1T-SnSe2 in P-3m1, +1% isotropic strain within the (0001) plane | PET-OMat-S+D3(BJ) (machine-learned potential) | V/N 25.3 A^3/atom; vs measured: unstrained SnSe2 (P-3m1): volume = 25.64 Å³/atom (diffraction)
monoclinic LuInGaAlO6 in Cm, +2.4% strain applied along the [010] axis | DFT-PBE | V/N 12.0 A^3/atom
anatase TiO2 in I41/amd, +1% isotropic strain within the (110) plane | RPBE | V/N 12.0 A^3/atom; vs measured: unstrained TiO2 (I41/amd): volume = 11.17 Å³/atom (diffraction)
A15 Mo3Si | BLYP | V/N 15.4 A^3/atom; vs measured: volume = 14.61 Å³/atom (diffraction)
orthorhombic strontium hafnium niobium oxide (Sr2HfNbO6) in Pmmm | DFT-PBEsol | V/N 13.4 A^3/atom
In2GaAlO6 in P-6m2, -0.5% biaxial strain in the (0001) plane | DFT-PBE | V/N 11.6 A^3/atom
orthorhombic intermetallic Na9Ga4 in Cmcm, +2% isotropic strain within the (001) plane | DFT-PBEsol | V/N 26.8 A^3/atom
wurtzite MgSe in P63mc | DFT-PBEsol | V/N 26.1 A^3/atom
periclase (MgO), at a pressure of 5 GPa | PET-OMAD-S+D3(BJ) (machine-learned potential) | V/N 8.9 A^3/atom; vs measured: MgO (Fm-3m) at ambient pressure: volume = 9.35 Å³/atom (300 K, diffraction)
orthorhombic TaSnS2Te2 in Imm2 | SevenNet-l3i5 (machine-learned potential) (remark: doubtful: it relaxed to a cell whose proportions differ from the given one's by over 8%) | V/N 33.8 A^3/atom
NaCl-type SnSe | rVV10 | V/N 28.5 A^3/atom; vs measured: volume = 27.27 Å³/atom (diffraction)
cobalt pentlandite (Co9S8), -2% strain applied along the [001] axis | PET-OMat-S (machine-learned potential) | V/N 13.9 A^3/atom; vs measured: unstrained Co9S8 (Fm-3m): volume = 14.39 Å³/atom (diffraction)
orthorhombic tantalum tungsten molybdenum carbide (TaW2MoC4) in Amm2 | DFT-PBEsol | V/N 10.5 A^3/atom
orthorhombic intermetallic TaWMo in Fmm2, +0.8% isotropic strain within the (001) plane | EAM (force field) | V/N 16.5 A^3/atom
tetragonal strontium titanium oxide (SrTiO3) in P4/mbm, -1.6% isotropic strain within the (110) plane | PET-OMAD-S+D3(BJ) (machine-learned potential) | V/N 11.3 A^3/atom; vs measured: unstrained SrTiO3 (Pm-3m): volume = 11.91 Å³/atom (diffraction)
Al4Sb3As in P-43m | SevenNet-0 (machine-learned potential) | V/N 28.4 A^3/atom
orthorhombic cesium sulfide (Cs2S3) in Cmc21 | DFT-PBEsol | V/N 32.9 A^3/atom; vs measured: volume = 34.21 Å³/atom (diffraction)
orthorhombic hafnium platinum silicide (HfPtSi) in Pnma | DFT-PBEsol | V/N 15.7 A^3/atom; vs measured: volume = 15.91 Å³/atom (diffraction)
trigonal copper gallium aluminum oxide (Cu2GaAlO4) in P-3m1 | DFT-r2SCAN | V/N 10.5 A^3/atom
monoclinic chromium vanadium sulfide (CrVS4) in P2/m, -4.5% isotropic strain within the (001) plane | PBE+D3(BJ) | V/N 15.3 A^3/atom
tetragonal intermetallic LaMn4Al8 in I4/mmm | DFT-PBEsol | V/N 15.5 A^3/atom
beta-CuCl | DFT-PBE | V/N 19.9 A^3/atom; vs measured: volume = 21.25 Å³/atom (diffraction)
half-Heusler ScPdSb | DFT-PBE | V/N 21.6 A^3/atom
face-centered cubic Au | SevenNet-l3i5 (machine-learned potential) | V/N 18.1 A^3/atom; vs measured: volume = 16.88 Å³/atom (293 K, diffraction)